Bi3Au4Ca4As (space group Imm2, orthorhombic) | HSE06 hybrid DFT | calculated E_gap 0.0 eV
chalcopyrite zinc germanium nitride, +0.5% biaxial strain in the (001) plane | PBE0 | calculated E_gap 3.6 eV [lab value: unstrained ZnGeN2 (Pna21): band gap = 3.42 eV (powder)]
Al3InP4 (space group P3m1, trigonal), +2.25% shear strain between [0001] and [1-100] | HSE06 hybrid DFT | calculated E_gap 2.2 eV
IrPbCsH6 (space group P3m1, trigonal), on the lattice of RbPbIrH6 | rSCAN | calculated E_gap 2.4 eV
Cu3HfSeS3 (space group R3m, rhombohedral) | HSE06 hybrid DFT | calculated E_gap 0.0 eV
PtTiS2Se2 (space group P3m1, trigonal), -3% uniaxial strain along [1-100] | DFT-LDA | calculated E_gap 0.0 eV
Ag5ScSi (space group P4/mmm, tetragonal) | SOGGA | calculated E_gap 0.0 eV
GaAlAs2 (space group P3m1), +1.5% biaxial strain in the (0001) plane | DFT (PBEsol) | calculated E_gap 0.5 eV
Ru3InSi2 (space group P4/mmm) | DFT-LDA | calculated E_gap 0.0 eV
Si11C (space group P3m1, trigonal) | HSEsol | calculated E_gap 0.0 eV
Mo2Si3C5 (space group R3m, rhombohedral), +2% biaxial strain in the (0001) plane | r2SCAN meta-GGA | calculated E_gap 0.0 eV
Li2PtCa (space group P4/mmm, tetragonal) | HSE06 hybrid DFT | calculated E_gap 0.0 eV
MoYGe (space group P4/nmm, tetragonal) | HSE06 hybrid DFT | calculated E_gap 0.0 eV
Pt3Fe (space group P4/mmm, tetragonal) | r²SCAN-L | calculated E_gap 0.0 eV
ScGaN2 (space group P3m1), -4.5% uniaxial strain along [1-100], other dimensions held | HLE17 | calculated E_gap 2.9 eV
LiGeP (space group R3m, rhombohedral) | M05 | calculated E_gap 1.6 eV
VMo2 (space group P-3m1) | HSE06 hybrid DFT | calculated E_gap 0.0 eV
BaGeAs2O8 (space group C2/m) | GW (G₀W₀@HSE06) | calculated E_gap 6.5 eV
AuBa2O2Br (space group R-3m, rhombohedral) | HSE06 hybrid DFT | calculated E_gap 3.5 eV
cadmium(II) oxide (space group Pm-3n, cubic) | r²SCAN+D3(BJ)-ATM | calculated E_gap 0.6 eV [lab value: CdO (Fm-3m): optical gap = 2.5 eV]
AlPO4 (space group Cmcm) | DD-r²SCANH | calculated E_gap 9.6 eV [lab value: AlPO4 (phase not stated): optical gap = 8.1 eV]
V2ScLuO8 (space group I-4m2, tetragonal) | HISS | calculated E_gap 5.2 eV
CdMgSe2 (space group R3m, rhombohedral), on the lattice of MgZnSe2 | HSE06 hybrid DFT | calculated E_gap 2.6 eV
lead metatantalate (space group P4/mmm, tetragonal), +2.25% uniaxial strain along [001], other dimensions held | r²SCAN0 | calculated E_gap 4.2 eV